Calculated properties

| Compound | Space group | System | Method | Remark | Result | measured |
|---|---|---|---|---|---|---|
| CdZn5Te6 | R3 | - | DD-r2SCANH | - | computed largest energy gap near the Fermi level 2.375 eV; computed energy gap between occupied and unoccupied states 2.375 eV | - |
| monoclinic HfO₂ | - | Mg substitutional on Hf, 12.5% Mg doping | HSE | - | computed largest energy gap near the Fermi level 3.844 eV; computed energy gap between occupied and unoccupied states 1.467 eV; net spin magnetic moment per cell 2 μ_B; highest spin moment of any atom 0.630 μ_B | undoped HfO2 (monoclinic, P21/c): band gap 5.8 eV |
| CuInSiTe₄ | I4̄, no. 82 | Zn substitutional on Cu, 1 of 5 replaced | HSE | - | computed largest energy gap near the Fermi level 1.569 eV; computed energy gap between occupied and unoccupied states 0.000 eV | - |
| PtTeCl₂ | P2₁/m, no. 11 | Bi substitutional on Pt, 1 of 8 replaced | HSE | - | computed largest energy gap near the Fermi level 1.034 eV; computed energy gap between occupied and unoccupied states 1.034 eV; net spin magnetic moment per cell 1 μ_B; highest spin moment of any atom 0.520 μ_B | - |
| Rb3NaW2O8 | P-3m1 | V substituting for W, 1 in 6 | vdW-DF-cx | - | computed largest energy gap near the Fermi level 4.299 eV; computed energy gap between occupied and unoccupied states 0.000 eV | - |
| SnGe₂Si₉ | R3, no. 146 | N substitutional on Ge (site 2 of 2), 1 of 8 replaced | HSE | - | computed largest energy gap near the Fermi level 0.695 eV; computed energy gap between occupied and unoccupied states 0.695 eV; net spin magnetic moment per cell 1 μ_B; highest spin moment of any atom 0.269 μ_B | - |
| SrB₂F₈ | C2/m, no. 12 | Zn substitutional on B, 1 of 8 replaced | HSE | - | computed largest energy gap near the Fermi level 8.200 eV; computed energy gap between occupied and unoccupied states 0.847 eV; net spin magnetic moment per cell 1 μ_B; highest spin moment of any atom 0.284 μ_B | - |
| 2H-BaNiO₃ | P6₃/mmc, no. 194 | Se substitutional on Ni, 1 of 6 replaced | SCAN+rVV10 | - | computed largest energy gap near the Fermi level 0.939 eV; computed energy gap between occupied and unoccupied states 0.939 eV | - |
| SnC₂N₂S₂ | P1̄, no. 2 | As substitutional on S (site 1 of 2), 1 of 8 replaced | DD-RSH-CAM | doubtful | computed largest energy gap near the Fermi level 1.671 eV | undoped SnC2N2S2 (P-1): optical gap 3.37 eV (powder, diffuse reflectance) |
| La₃LuO₆ | Pm, no. 6 | - | HSE | - | computed largest energy gap near the Fermi level 5.274 eV; computed energy gap between occupied and unoccupied states 5.274 eV | - |
| K₃NaFeCl₆ | R3̄c, no. 167 | Cs substitutional on K, 1 of 12 replaced | sX-LDA | doubtful: the cells may differ in a second way, such as a distortion that only some of them made, so their differences needn't come from the stated change | computed largest energy gap near the Fermi level 3.755 eV; computed energy gap between occupied and unoccupied states 3.755 eV | - |
| InGa₅As₆ | P4̄m2, no. 115 | neutral Ga vacancy defect (site 2 of 3), periodic cell with 24 atoms | r²SCAN | - | computed largest energy gap near the Fermi level 0.605 eV; computed energy gap between occupied and unoccupied states 0.000 eV | - |
| SiSb₄Te₇ | P3̄m1, no. 164 | Sn substitutional on Sb (site 1 of 2), 1 of 12 replaced | HSE | - | computed largest energy gap near the Fermi level 0.276 eV; computed energy gap between occupied and unoccupied states 0.000 eV | - |
| CsYbS2 | R-3m | Te substituting for S, 1 in 14 | PBE0 | 4f levels left out | computed largest energy gap near the Fermi level 3.523 eV; computed energy gap between occupied and unoccupied states 3.523 eV | - |
| K₂IrF₆ | P3̄m1, no. 164 | - | r²SCAN | - | computed largest energy gap near the Fermi level 2.485 eV; computed energy gap between occupied and unoccupied states 0.399 eV | - |
| TaV₃O₁₀ | P4̄m2, no. 115 | - | LDA+U | - | computed largest energy gap near the Fermi level 1.499 eV; computed energy gap between occupied and unoccupied states 1.499 eV | - |
| Rb2FeI4 | P21 | neutral I vacancy (site 3 of 4), 28-atom cell | r²SCAN | - | computed largest energy gap near the Fermi level 0.868 eV; computed energy gap between occupied and unoccupied states 0.019 eV | - |
| ordered Cd₀.₆₂₅Zn₀.₃₇₅Se₀.₇₅Te₀.₂₅ | R3m, no. 160 | neutral Se vacancy defect (site 6 of 6), periodic cell with 48 atoms | HSEsol | - | computed largest energy gap near the Fermi level 0.489 eV; computed energy gap between occupied and unoccupied states 0.489 eV | - |
| ordered CdS₀.₇₅Te₀.₂₅ | Pm, no. 6 | Tl substitutional on Cd (site 2 of 4), 1 of 16 replaced | SOGGA11 | - | computed largest energy gap near the Fermi level 1.090 eV; computed energy gap between occupied and unoccupied states 0.000 eV | - |
| Na₃Ba₃PBi₂ | P31m, no. 157 | neutral Na-on-Ba antisite, periodic cell with 27 atoms | r²SCAN | - | computed largest energy gap near the Fermi level 0.961 eV; computed energy gap between occupied and unoccupied states 0.000 eV | - |
| YRhH₆ | R3̄m, no. 166 | - | AM05 | - | computed largest energy gap near the Fermi level 0.964 eV; computed energy gap between occupied and unoccupied states 0.964 eV | - |
| ordered Sn₀.₂Si₀.₈ | I4̄m2, no. 119 | neutral Si-on-Sn antisite, periodic cell with 30 atoms | GAM | - | computed largest energy gap near the Fermi level 0.557 eV; computed energy gap between occupied and unoccupied states 0.557 eV | - |
| ordered In₀.₂₅Ga₀.₅Al₀.₂₅P | P3m1, no. 156 | neutral Al vacancy defect, periodic cell with 32 atoms | HSE | - | computed largest energy gap near the Fermi level 1.295 eV; computed energy gap between occupied and unoccupied states 0.000 eV | - |
| Ga₂PbBr₆ | R3, no. 146 | neutral Pb-on-Ga antisite (site 1 of 2), periodic cell with 36 atoms | HSE06+D3(BJ) | - | computed largest energy gap near the Fermi level 1.542 eV; computed energy gap between occupied and unoccupied states 1.542 eV; net spin magnetic moment per cell 1 μ_B; highest spin moment of any atom 0.339 μ_B | - |
| Cu2HgSiS4 | Pmn21 | Ga substituting for Cu, 1 in 8 | r2SCAN+rVV10 | - | computed largest energy gap near the Fermi level 0.383 eV; computed energy gap between occupied and unoccupied states 0.000 eV | - |
| Li₂O | Fm3̄m, no. 225 | - | GW (G0W0 from HSE06) | - | computed largest energy gap near the Fermi level 7.878 eV; computed energy gap between occupied and unoccupied states 7.878 eV | optical gap 6.6 eV (optical absorption) |
| ordered Sc₀.₅In₀.₅N | P1, no. 1 | Hf substitutional on Sc (site 3 of 3), 1 of 6 replaced | r²SCAN | - | computed largest energy gap near the Fermi level 1.991 eV; computed energy gap between occupied and unoccupied states 0.000 eV | - |
| ordered Ba₀.₅Ca₀.₅HfO₃ | Imm2, no. 44 | neutral O vacancy defect (site 3 of 3), periodic cell with 30 atoms | N12-SX | - | computed largest energy gap near the Fermi level 3.590 eV; computed energy gap between occupied and unoccupied states 2.076 eV | - |
| NaIn₂BiI₆ | R3, no. 146 | neutral In vacancy defect (site 1 of 2), periodic cell with 30 atoms | HSE | - | computed largest energy gap near the Fermi level 1.215 eV; computed energy gap between occupied and unoccupied states 0.897 eV; net spin magnetic moment per cell 1 μ_B; highest spin moment of any atom 0.348 μ_B | - |
| Hg₂Zn₅Te₇ | R3m, no. 160 | - | LDA | - | computed largest energy gap near the Fermi level 0.201 eV; computed energy gap between occupied and unoccupied states 0.201 eV | - |
| beta-OsP₄ | - | S substitutional on P (site 4 of 6), 1 of 36 replaced | HSE | doubtful: the cell isn't fully relaxed | computed largest energy gap near the Fermi level 0.974 eV; computed energy gap between occupied and unoccupied states 0.974 eV; net spin magnetic moment per cell 1 μ_B; highest spin moment of any atom 0.291 μ_B | undoped OsP4 (h, triclinic, P-1): band gap 0.6 eV (powder, 450 to 500 K, thermal gap, twice the resistivity activation energy, resistivity vs temperature) |
| CsTlIn₂I₄ | P2/m, no. 10 | - | HSE | - | computed largest energy gap near the Fermi level 2.750 eV; computed energy gap between occupied and unoccupied states 2.750 eV | - |